[PBE] Mg3S2Se in I-4m2: E_form = -1.3 eV/atom
[MEAM (force field)] Fe in I4/mmm, strained +4.5% in shear between [100] and [001] (remark: doubtful): total energy per atom referenced to zero strain = 6.122 meV atom⁻¹, shearing stress (τ) = 3.693 GPa
[PBE] AlCu2Ru in R-3m: DOS within ~0.2 eV of EF = 0.612 states/eV per atom
[MACE-MPA-0+D3(BJ) (machine-learned potential)] GaAs, at the lattice parameters of GaP (remark: without LO-TO splitting): maximum zone-center phonon frequency (no LO-TO splitting) = 296 cm^-1; vs experiment: unstrained GaAs (F-43m): highest zone-centre phonon 268.2 cm⁻¹ (far-infrared ellipsometry)
[HSE06@PBE] W2SSeTe2 in P3m1, -3% equibiaxial strain in (0001): calculated band-gap energy = 1.0 eV
[LDA] CdZn2S3 in Cmc21: hole conductivity effective mass (directional harmonic mean) = 0.369 m0
[PBEsol] matlockite (PbFCl) in P4/nmm, under uniaxial strain of -3% in the [001] direction: static dielectric constant = 39
[rev-vdW-DF2] SnPbI6 in R3, under uniaxial strain of -2.4% in the [11-20] direction (remark: doubtful): conduction-band effective mass = 0.82 m0
[MACE-MPA-0 (machine-learned potential)] TiNb2HfO8 in Cmm2: lowest optical phonon frequency at Γ (imaginary shown as negative) = 74.43 cm^-1
[PBE+D3(BJ)] BeSiN2 in P-6m2: DOS within ~0.2 eV of EF = 0.095 states/eV per atom
[PBEsol] Al7P3As2Sb2 in R3m: average volume per atom = 24 Å^3/atom
[PET-OMat-S (machine-learned potential)] BiInCo4 in P-6m2: average volume per atom = 15 Å^3/atom
[PET-OMat-S (machine-learned potential)] GeSi3O8 in Immm, strained +4.5% in shear between [010] and [100] (remark: without LO-TO splitting): maximum zone-center phonon frequency (no LO-TO splitting) = 879 cm^-1
[PBEsol] Al4As3Sb in Cm: longitudinal wave velocity of the polycrystalline aggregate = 5.393 km s⁻¹, aggregate shear-wave velocity VS = 2.998 km s⁻¹, elastic-constant Debye temperature TD = 343.1 K
[B3LYP] zinc blende BP in F-43m, +1.5% equibiaxial strain in (001): calculated band-gap energy = 2.4 eV; vs experiment: unstrained BP (F-43m): band gap 2.0 eV (300 K)
[AM05] AlTi in P-6m2: DOS within ~0.2 eV of EF = 1.241 states/eV per atom, mean Fermi speed = 2.980 10⁵ m/s
[PBEsol] Mo2CeCSi2 in P4/mmm, +0.5% equibiaxial strain in (110) (remark: doubtful): DOS within ~0.2 eV of EF = 0.796 states/eV per atom
[rev-vdW-DF2] CrPCl in P-6m2, pressure: 6 GPa: average volume per atom = 18 Å^3/atom
[rev-vdW-DF2] rock-salt PbSe in Fm-3m, +2% uniaxial strain along [110]: lowest optical phonon frequency at Γ (imaginary shown as negative) = 34.01 cm^-1
[revPBE] CdCaLi4Ge2 in R-3m: DOS within ~0.2 eV of EF = 0.235 states/eV per atom
[B3LYP] GeSi3C3Sn in Cm, +3% uniaxial strain along [100], other dimensions held: calculated Eg (direct) = 1.350 eV
[GW (G0W0 from PBE)] Al4AsPSb2 in Pm, pressure: 4.5 GPa: calculated Eg (direct) = 1.212 eV
[r2SCAN] TaMoSe4, sheet: work function φ = 5.6 eV
[HSE06] Sc2Si2O7 in C2/m, on the lattice of Er2Si2O7: calculated Eg (direct) = 5.973 eV